Simulation summary

- ferroelectric LN in R3c: TPSSh calculated minimum direct energy gap 4.646 eV; vs experiment: smallest direct gap 4.3 eV (single crystal, 298 K, direct transition)
- BaSeO₃ (barium selenite) in P2₁/m: DFT (PBEsol) elastic Debye temperature θD 287.8 K
- Zn₂Sn₂S₃Se in Cm: DFT (PBEsol) ⟨ε∞⟩ 11.60, n_avg (long-wavelength limit, mean over directions) 3.406
- TlInSeCl₆ in I4̄, -2.4% uniaxial strain parallel to [001]: G0W0+BSE exciton binding energy (lowest direct state) 0.465 eV, refractive index at 589 nm including excitonic effects 2.288
- Pt₂Ni₄Al₃Ge₃ in I4/mmm: HSE06 hybrid DFT V/N 12.9 Å^3/atom
- RbIn₄I₅ in I4/m: SevenNet-l3i5 (machine-learned potential) V/N 45.1 Å^3/atom
- Te4As3PSe2 in Cm: rVV10 Voigt–Reuss–Hill shear modulus 20.44 GPa, aggregate Young's modulus Y (VRH) 50.30 GPa, highest phonon frequency at q = 0 for the cell used in the calculation 247.3 cm-1, VRH Poisson's ratio 0.231
- TiTaW₆ in Amm2: HSE06 hybrid DFT V/N 16.0 Å^3/atom
- AuMgBi in C2/m, at the lattice parameters of AgMgBi: HSE06 hybrid DFT calculated VBM–CBM gap 0.00 eV
- BaMg₂Bi₂ in I4/mmm: MVS hole effective mass (harmonic mean over directions) 0.349 m_0
- o-hafnium dioxide in Pca2₁, (100)-plane biaxial strain: -1%: r2SCAN meta-GGA calculated minimum direct energy gap 5.163 eV; vs experiment: unstrained HfO2 (monoclinic, P21/c): smallest direct gap 5.61 eV (powder, 300 K, diffuse reflectance)
- GaS (gallium(II) sulfide) in R3̄m, -1.5% uniaxial strain parallel to [0001]: PET-OMat-S+D3(BJ) (machine-learned potential) average lattice thermal conductivity at 300 K 18.86 W/m·K, in-plane (⊥ c) lattice thermal conductivity at 300 K 26.33 W/m·K, κL along the c axis at 300 K 3.910 W/m·K, isotopically pure lattice thermal conductivity κ_pure at 300 K, averaged over x, y and z 19.70 W/m·K; vs experiment: unstrained GaS (P63/mmc): thermal conductivity 10 W/(m K) (single crystal, in the basal plane, 295 K, steady-state heat flow)